Simulation summary

When MgTaPt$_2$ (space group Fm-3m) is calculated with vdW-DF3-opt2, the volume is 16.3 Å³ per atom.

When NbCo$_4$Al$_3$ (space group I4/mmm) is calculated with r2SCAN+rVV10, the volume is 12.2 Å³ per atom.

When Na2TaVS4 (space group P-6) is calculated with DFT-HSE06, the volume is 16.9 Å³ per atom.

In experiments on unstrained C6H6BFO2 (P21/c), the volume is 9.74 Å³/atom (100 K, diffraction). When C$_6$H$_6$BFO$_2$ (space group P2$_1$/c) (+1% biaxial strain in the (010) plane) is calculated with r2SCAN+D3(BJ), the volume is 9.4 Å³ per atom.

We ran DFT (LDA) on CoNi$_7$ (space group Fm-3m) (-0.5% biaxial strain in the (001) plane) and found that its volume is 10.0 Å³ per atom.

When Fe$_3$NiN$_4$ (space group P-43m) is calculated with DFT-r2SCAN, the volume is 9.4 Å³ per atom.

In the lab, C5H4O3 (P21/c) at ambient pressure shows a volume of 9.97 Å³/atom (120 K, diffraction). When C$_5$H$_4$O$_3$ (space group P2$_1$/c) (at 8 GPa) is calculated with rVV10, the volume is 7.6 Å³ per atom.

When Pb2SnCdTe4 (space group R3m) (R3m order with 20% unlike pairs) is calculated with DFT-PBEsol, the volume is 31.1 Å³ per atom.

We ran DFT-HSE06 on Li$_2$TeF$_6$ (space group P-31c) and found that its volume is 12.1 Å³ per atom.

We ran DFT-HSE06 on Ba$_2$Mg$_2$Sb$_3$ (space group C2/m) and found that its volume is 34.3 Å³ per atom.

We ran PET-OMat-S (machine-learned potential) on LuNbSe$_4$ (space group C2/c) and found that its volume is 24.4 Å³ per atom.

We ran DFT (LDA) on SiGeO$_4$ (space group P-3m1) and found that its volume is 10.1 Å³ per atom.

When VCr$_2$CoRh$_4$ (space group I4/mmm) (at 6 GPa) is calculated with SevenNet-0 (machine-learned potential), the volume is 12.9 Å³ per atom.

When TiMoGe (space group Pnma) (at 5 GPa) is calculated with OFR2, the volume is 15.2 Å³ per atom.

We ran DFT-r2SCAN on AgCo2Sn4 (space group R-3m) and found that its volume is 19.6 Å³ per atom.

When In$_2$Al$_2$B$_3$N$_7$ (space group Imm2) is calculated with DFT-r2SCAN, the volume is 9.5 Å³ per atom.

We ran DFT-r2SCAN on PuAsTe (space group P4/nmm) and found that its volume is 25.7 Å³ per atom.

We ran DFT-r2SCAN on Li2SiWO6 (space group R3) and found that its volume is 9.7 Å³ per atom.

We ran BEEF-vdW on CaMgSb (space group I4/mmm) and found that its volume is 27.4 Å³ per atom.

When Rh$_3$Ru$_5$ (space group P2/m) (at 4 GPa) is calculated with DFT-r2SCAN, the volume is 13.5 Å³ per atom.

When AuCu$_2$Hg (space group I-4m2) is calculated with WC, the volume is 15.1 Å³ per atom.

When Co2PdPtMn8 (space group C2/m) is calculated with MACE-MPA-0 (machine-learned potential), the volume is 12.6 Å³ per atom.

When Pb2STe (space group R3m) (+1% biaxial strain in the (0001) plane) is calculated with DFT-r2SCAN, the volume is 30.8 Å³ per atom.

In the lab, unstrained SiC (P3m1) shows a volume of 10.33 Å³/atom (diffraction). When 36H-silicon carbide (+3% uniaxial strain along [0001]) is calculated with PET-OMAD-S (machine-learned potential), the volume is 10.6 Å³ per atom.

When Hg$_8$Cd$_2$SeS$_5$Te$_4$ (space group Cm) is calculated with DFT-r2SCAN, the volume is 27.5 Å³ per atom.

We ran rev-vdW-DF2 on Mo$_4$S$_6$TeSe (space group P1) and found that its volume is 19.2 Å³ per atom.

We ran DFT-PBEsol on Hf$_2$InTe$_4$ (space group P2/m) (+1% uniaxial strain along [010]) and found that its volume is 31.9 Å³ per atom.

When BaBiF$_6$ (space group R-3m) (at 8 GPa) is calculated with DFT (LDA), the volume is 13.9 Å³ per atom.

We ran DFT-r2SCAN on Ti$_6$CoPd (space group I4/mmm) and found that its volume is 15.6 Å³ per atom.

Experimentally, unstrained Fe3Se4 (C2/m) has a volume of 17.70 Å³/atom (diffraction). When triiron tetraselenide (space group C2/m) (-2% uniaxial strain along [100]) is calculated with PET-OMat-S (machine-learned potential), the volume is 16.3 Å³ per atom.

When Ag$_2$CdSnTe$_4$ (space group I-42m) (-2% uniaxial strain along [001]) is calculated with DFT-r2SCAN, the volume is 33.8 Å³ per atom.

We ran PET-OMAD-S (machine-learned potential) on Na2BePbP2 (space group P3m1) (-3% biaxial strain in the (0001) plane) and found that its volume is 20.4 Å³ per atom.